Calculated properties

crystal, symmetry, experiment, theory, result
Au4GaSn3Sb, R3m, -, PBEsol, net magnetic moment 0.00 μB/atom
β-sodium tetrathioantimonate, -, Na3SbS4 (P-421c): volume 23.39 Å³/atom (diffraction), r2SCAN, volume 23.1 Å³/atom
Rh2O3(II)-type aluminum(III) oxide, -, Al2O3 (R-3c): volume 8.50 Å³/atom (diffraction), r2SCAN, volume 8.3 Å³/atom
BaBiLi, No. 194, -, r²SCAN+rVV10, density 5.92 g/cm³; energy above competing phases -70 meV/atom; cohesive energy 3.17 eV/atom
CuZrTe2, Pm, -, r2SCAN, formation energy -0.61 eV/atom
TaGaAl2, I4/mmm, -, r2SCAN, phonon-limited resistivity at 300 K along the best direction in r2SCAN 19.11 μΩ cm; ratio of the highest to the lowest resistivity by direction in r2SCAN 1.39; phonon-limited resistivity at 77 K by Ziman's formula in r2SCAN 2.53 μΩ cm; rise of the phonon-limited resistivity with temperature at 300 K in r2SCAN 0.39 % per K; Drude lifetime of the electrons at 300 K 46.0 fs; plasma energy in r2SCAN 2.25 eV
Ba2CaSi, P4/nmm, -, "a learned potential, which relaxed it where DFT didn't", "volume, as a learned potential alone relaxes it 40.23 Å³ per atom; formation energy, as a learned potential alone relaxes it -0.321 eV per atom; energy above rivals, as a learned potential alone relaxes it 44 meV per atom"
barium tellurite (BaTeO₃), No. 160, -, "r²SCAN, on the structure from r²SCAN", electronic permittivity in r2SCAN 4.46